According to PBE+U, SrNb₂V₂O₁₁ (R3̄m) has a net magnetic moment of 0.00 μB/atom.
According to PBE, Fe₂₀In₃C₆ (Fm3̄m) has a largest spin moment on one atom of 2.310 μB.
At the LDA level, LiZnSb (P63mc) (-1.2% uniaxial strain along [010]) shows a hole mass (harmonic mean over directions) of 0.212 m_e, an energy relative to the unstrained cell of 0.804 meV/atom and a uniaxial stress, positive in tension of -1.031 GPa.
At the r2SCAN level, CaCu5-type SrCu₅ ((0001) biaxial strain, ε = -3%) shows a density of states within about 0.2 eV of the Fermi level of 0.456 states/eV per atom, an energy relative to the unstrained cell of 11.37 meV/atom and a mean in-plane stress, positive in tension of -3.752 GPa.
At the HSE06 level, Li6GeWS8 (P-42m) (remark: doubtful: the step to a band edge, which was taken from another method's bands, may not hold here) shows a calculated smallest direct gap of 0.735 eV.
In experiments on unstrained CsSnCl1.5Br1.5 (alloy, Pm-3m), the band gap is 2.26 eV (diffuse reflectance). At the HSE06@PBE level, Cs2Sn2Cl3Br3 (P-4m2) (+2.4% uniaxial strain along [100]) shows a calculated smallest direct gap of 1.392 eV.
Measurements on Rb2S (Fm-3m) find a formation enthalpy of -361 kJ/mol, or -1.25 eV/atom (298 K). According to PET-OMAD-S (machine-learned potential), anti-PbCl2-type Rb₂S has a formation energy of -1.02 eV/atom.
According to HSE06@PBE, Sr3Mo2O9 (R-3c) has a calculated band gap of 4.57 eV.